SevenNet-0 (machine-learned potential) predicts that Na2LiAlF6 (Fm-3m) has a Voigt–Reuss–Hill shear modulus of 30.70 GPa, a Hill-averaged Young's modulus of 77.48 GPa, a C11 of 88.76 GPa, a C12 of 36.90 GPa, a C44 of 34.37 GPa and a Poisson's ratio (Voigt–Reuss–Hill average) of 0.262.
r2SCAN meta-GGA predicts that an Al dopant on a Ge site (next to 4 Ge) in tetragonal ordered Ge0.75Sn0.25 (P-4m2) (16.7% Al substitution) has an a-axis lattice constant of 4.187 Å, a c of 5.919 Å, a ⟨d⟩ from the doped site to its 4 NNs of 2.508 Å and a relative change in volume per atom of 0.697 %.
When Co (cubic close-packed (fcc), nanocrystalline, Fm-3m) is measured, the ordered moment is 1.8 μB (film, 21.6 nm, for Co, 300 K, SQUID magnetometry). r2SCAN meta-GGA gives β-cobalt a density of states within about 0.4 eV of the Fermi energy of 0.744 states/eV per atom, a spin polarization P close to the Fermi level of -67.48 % and a maximum local spin moment of 1.918 μ_B.
SevenNet-0+D3(BJ) (machine-learned potential) gives cubic ordered SrZr0.25Ti0.75O3 (Im-3m) a bulk modulus K of 172 GPa.
HSE06@PBE predicts that the (010) surface of Au2O3 (Fdd2) (9.6 Å film) has a calculated lowest direct bandgap of 1.359 eV.
r2SCAN meta-GGA gives trigonal TiNb2Mo2N5 (P3m1) a density of states within about 0.4 eV of the Fermi energy of 0.368 states/eV per atom.
r2SCAN meta-GGA gives the (100) orthorhombic V2RuCoSi2 surface (Pmn2_1) (t_film = 5.5 Å) an E_vac − E_F of 4.72 eV.
DFT (PBEsol) gives a neutral N vacancy (site 2 of 6) in InGaAl4N6 (P3m1) (36-atom cell) (remark: doubtful) a total spin moment m_s of the cell of 0.440 μ_B and a maximum local spin moment of 0.027 μ_B.